When Pt<sub>3</sub>In [I4/mmm, No. 139] is calculated with DFT-HSE06, the volume is 16.2 Å³ per atom. Experiment gives Pt3In (Pm-3m) a volume of 15.86 Å³/atom (diffraction).

We ran SCAN on PbCd<sub>2</sub>ZnSe<sub>4</sub> [P1, No. 1] and found that its theoretical smallest direct gap is 1.702 eV.

When PtNb<sub>2</sub>S<sub>6</sub> [P-1, No. 2] (chemically ordered, Cm) is calculated with BEEF-vdW (remark: doubtful: it includes the strain energy of another functional's geometry), the energy relative to the C2/m order is -0.008 meV/atom.

We ran SCAN on NaAgTa<sub>2</sub>N<sub>4</sub> [P1, No. 1] and found that its theoretical smallest direct gap is 2.256 eV.